BLYP predicts that AlCu<sub>2</sub>IN<sub>2</sub> (space group I-4m2) has a volume of 15.0 Å³/atom.
LDA predicts that Fe (space group I4/mmm) (-0.8% uniaxial strain along [100]) has a volume of 9.9 Å³/atom. As measured, unstrained Fe (Im-3m) has a volume of 11.64 Å³/atom (10 K, diffraction).
PBE+D3(BJ) predicts that AlAs<sub>4</sub>B<sub>3</sub> (space group Pmm2) has a volume of 19.3 Å³/atom.
PBE predicts that CHfN<sub>2</sub>Zr<sub>2</sub> (space group I4/mmm) has a volume of 12.3 Å³/atom.
PBE+D4 gives LaMg<sub>7</sub> (space group P4/mmm) (under biaxial strain of -1% in the (001) plane) a volume of 25.0 Å³/atom.
PBE predicts that beta-cristobalite O<sub>2</sub>Si (space group Fd-3m) (+1.2% uniaxial deformation along [001]) has a volume of 17.7 Å³/atom. Experimentally, unstrained O2Si (Fd-3m) has a volume of 15.04 Å³/atom (diffraction).
PBE gives monoclinic In$_{2}$GaAlN$_{4}$ (space group Pm, monoclinic) a volume of 13.4 Å³/atom.
PBEsol predicts that Cd5PbSe6 (space group P-3m1) has a volume of 23.1 Å³/atom.